Computed values

Formula; Symmetry; System; Theory; Polycrystalline P-wave velocity [km/s]; Aggregate shear-wave velocity VS [km/s]; Debye temperature derived from elastic moduli [K]; experimental value
BaSnHf2O6; Fm-3m; -; SevenNet-l3i5 (machine-learned potential); 5.852; 3.299; 447.6; -
cubic Te; Pm-3m; at 1.5 gigapascals; PET-OMat-S (machine-learned potential); 3.370; 1.417; 150.6; "Te (P3121) at ambient pressure: longitudinal speed of sound = 2610 m/s, Debye temperature = 152 K (calorimetric, limit T to 0 K); Te (P3221) at ambient pressure: transverse speed of sound = 1.41 km/s (polycrystal, 98% dense, ultrasonic pulse-echo)"